Calculated properties

C14H12N2O4 [P-1], biaxial ε∥ = +0.8%, (001) plane by HSE06+D3 => volume per atom 9 Å³ per atom [measured: unstrained C14H12N2O4 (P-1): volume 9.71 Å³/atom (173 K, diffraction)]
Hg3ZnBeTe5 [Pm], biaxial ε∥ = -3%, (001) plane by PBEsol => volume per atom 30 Å³ per atom
Cu2HfTe3 [C2/m] by BEEF-vdW => volume per atom 26 Å³ per atom [measured: volume 24.42 Å³/atom (diffraction)]
Ni3VTi2 [R-3m], under uniaxial strain of +1% in the [1-100] direction by PBEsol => volume per atom 13 Å³ per atom